With GW (G0W0 from r2SCAN), we obtain for HfTi4S10 in C2/m (-1.6% biaxial strain in the (001) plane) (remark: doubtful) a theoretical band gap of 0.78 eV. Calculations on tetragonal In₂CS in I4̄2d with DD-r2SCANH yield a theoretical band gap of 1.59 eV. Calculations on Cs2ZrF6 in P-3m1 (on the lattice of Cs2TiF6) with GLLB-SC yield a theoretical band gap of 11.29 eV. With HISS, we obtain for ScN in P42/mnm a theoretical band gap of 3.82 eV. Experiment gives ScN (Fm-3m) a band gap of 0.9 eV. With r²SCAN, we obtain for cubic Be-Ti compound BeTi in Pm3̄m a theoretical band gap of 0.00 eV. Calculations on tetragonal magnesium aluminum selenide MgAl₂Se₄ in I4̄ with DD-r2SCANH yield a theoretical band gap of 4.48 eV. With HSE06, we obtain for Ba2CN2Cl2 in C2/m (on the lattice of Sr2CN2Cl2) a theoretical band gap of 5.39 eV. Calculations on CaBi2ZrO6 in R-3 with GGA-PBEsol yield a theoretical band gap of 2.54 eV. Calculations on hexagonal CaSrNI in P6̄m2 with HSE06 yield a theoretical band gap of 3.03 eV. With DD-r2SCANH, we obtain for tetragonal OF₂ (oxygen difluoride) in I4₁/amd (at 0.5 GPa) a theoretical band gap of 11.88 eV. Calculations on Ba2CaMgC4O12 in Pm with RS-DDH yield a theoretical band gap of 8.39 eV. Calculations on orthorhombic Ta₂O₅ (tantalum pentoxide) in Pmmn (-3% biaxial strain in the (001) plane, other dimensions held) with HSE03 yield a theoretical band gap of 3.96 eV. Experimentally, unstrained Ta2O5 (phase not stated) has a band gap of 4.0 eV (approximate). With DSH, we obtain for β-gallium(II) sulfide in P6₃/mmc (+1.2% shear strain between [1-100] and [0001]) a theoretical band gap of 2.94 eV. In experiments on unstrained GaS (beta polytype, hexagonal, P63/mmc), the band gap is 2.53 eV (300 K, photomodulated reflectance). With r²SCAN, we obtain for rhombohedral rubidium lithium yttrium chloride RbLi₂YCl₆ in R3̄ (+1.8% shear strain between [0001] and [1-100]) a theoretical band gap of 5.80 eV. With MVS, we obtain for orthorhombic Hf₂N₂Te in Immm a theoretical band gap of 1.36 eV. Calculations on tetragonal ordered K₀.₅Na₀.₅MgAs in P4mm with HSE06 yield a theoretical band gap of 1.70 eV.